Crystal & Symmetry & Case & Functional & Average volume per atom [Å3/atom] & measured \\
\hline
Ti$_2$PdNiSi$_4$ & Pm & - & PET-OMat-S (machine-learned potential) & 15 & - \\
AuCu3O8 & Amm2 & at 8 GPa & LDA & 9 & - \\
InGaO$_3$ & I4/mcm & - & PBEsol & 11 & InGaO3 (P63/mmc): volume 11.42 Å³/atom (diffraction) \\
Cu2In2Se3S & C2 & - & WC & 24 & - \\